* orthorhombic CdZn3Sb2Te3 in P2221, (210) surface plane: r2SCAN+rVV10 ionization potential (IP) 5.03 eV
* trigonal Ca6N3IBr2 in P-3m1, (0001) surface plane: r²SCAN ionization potential (IP) 5.60 eV
* monoclinic CaGa4O7 in C2/c, (111) surface plane: r²SCAN ionization potential (IP) 6.32 eV
* cubic GeSe, (100) surface plane: r²SCAN ionization potential (IP) 4.39 eV [experiment: GeSe (orthorhombic layered, Pnma): ionisation energy 5.12 eV ((100) face, UPS)]
* rhombohedral CdI in R-3m, (0001) surface plane: r2SCAN+rVV10 ionization potential (IP) 5.99 eV
* cubic KTaSb2O6 in Pa-3, (100) surface plane: r2SCAN+U ionization potential (IP) 4.89 eV
* AlSiS3 in R-3, (0001) surface: r2SCAN+rVV10 ionization potential (IP) 6.28 eV
* Au2InGaTe4 in I-4, (001) surface: r²SCAN ionization potential (IP) 5.66 eV
* monoclinic AgGe2Br5 in C2/m, (100) surface plane: r2SCAN+rVV10 ionization potential (IP) 6.30 eV
* cubic Ba2FeSbO6 in Fm-3m, (311) surface plane: r2SCAN+U ionization potential (IP) 5.47 eV
* ullmannite-type IrSbS, (100) surface plane: r2SCAN+D4 ionization potential (IP) 5.10 eV
* Cs3Bi2NbV2O12 in Cc, (010) surface: r²SCAN ionization potential (IP) 5.29 eV